Simulation summary

rev-vdW-DF2 predicts that ordered CsAl<sub>0.5</sub>Ga<sub>0.5</sub>S<sub>2</sub> (#5) has a hole mass (harmonic mean over directions) of 2.067 m_e.
MACE-MPA-0+D3(BJ) (machine-learned potential) predicts that ScAlO<sub>3</sub> (#148) has a shear modulus (Hill average) of 99.36 GPa, a Young's modulus (Hill average) of 256.2 GPa, an elastic constant C11 of 359.6 GPa, an elastic constant C12 of 158.3 GPa, an elastic constant C13 of 118.0 GPa and an elastic constant C33 of 324.2 GPa. When ScAlO3 (perovskite, Pnma) is measured, the shear modulus is 140 GPa (isotropic aggregate value).
PET-MAD-S 1.6+D3(BJ) (machine-learned potential) predicts that the B1 CaS(001) surface (11.3 Å slab) has a surface energy of 0.66 J/m2.
SevenNet-l3i5+D3(BJ) (machine-learned potential) predicts that Sb<sub>2</sub>Se<sub>3</sub> (#62) has a volume of 26.4 Å³/atom. Measurements on it find a volume of 27.09 Å³/atom (diffraction).
PBEsol gives the rock-salt ZrN(001) surface (#225) (4.6 Å slab) a mean distance to the nearest neighbour of 2.208 Å, a distance between the film's outermost nuclei of 2.298 Å and a shortest distance between two atoms of 2.208 Å.
PW91 predicts that a sheet of PtS2 (P-3m1) (1 layer) has a calculated band gap of 1.80 eV. In experiments on PtS2 (1T layered, P-3m1), the band gap is 1.03 eV (few layers, film, 3.8 nm, 77 K, STS).
WC gives the SiC(10-10) surface (#194) (7.4 Å slab) (remark: doubtful: it includes the strain energy of another functional's geometry) a surface energy of 3.20 J/m2. In experiments on SiC (hexagonal, P63mc), the mean surface energy is 3 J/m².
MACE-MPA-0 (machine-learned potential) gives a neutral Cs-on-Rb antisite in CsRbGeF6 (F-43m) (36-atom cell, from the pure elements) a formation energy of -0.10 eV.
PBEsol gives ordered In<sub>0.4</sub>Ga<sub>0.6</sub>N (#5) a calculated widest gap near the Fermi level of 0.640 eV and a calculated gap between filled and empty levels of 0.640 eV. When In0.4Ga0.6N (alloy, P63mc) is measured, the band gap is 2.05 eV (film, optical transmission).
HSE06@PBE gives LiInS<sub>2</sub> (#160) a calculated smallest direct gap of 2.906 eV. In experiments on LiInS2 (Pna21), the band gap is 3.57 eV (298 K).
RPBE gives N<sub>i</sub> (q = 0) in anti-NiAs-type NbN (36-site supercell) a density of states within about 0.4 eV of the Fermi level of 0.243 states/eV per atom.
LDA predicts that the ordered Sn<sub>0.5</sub>Si<sub>0.5</sub>(100) surface (#51) (hydrogen-terminated film, 8.6 Å thick) has a density of states within about 0.2 eV of the Fermi level of 0.033 states/eV per atom and a surface energy relative to the bulk and H2 molecules of 0.083 J/m².
HSE06 predicts that the ZrNF(110) surface (#216) (3.6 Å slab) has a calculated band gap of 4.78 eV.
PBE gives the ordered Hg<sub>0.5</sub>Zn<sub>0.5</sub>O(11-20) surface (#156) (3.4 Å slab) a mean distance to the nearest neighbour of 1.894 Å, a distance between the film's outermost nuclei of 1.615 Å and a shortest distance between two atoms of 1.841 Å.
PBE predicts that ordered Si<sub>0.5</sub>Ge<sub>0.5</sub> (#156) has a lattice constant a of 3.961 Å and a lattice constant c of 12.99 Å.
PBE+D3(BJ) gives Sn<sub>Bi</sub> (site 1 of 3) in tsumoite (BiTe) (on 1 of 18 sublattice sites) a lattice constant a of 4.391 Å, a lattice constant c of 24.04 Å, a mean distance from the doped site to its 6 nearest neighbours of 3.134 Å and a change in volume per atom of -0.326 %.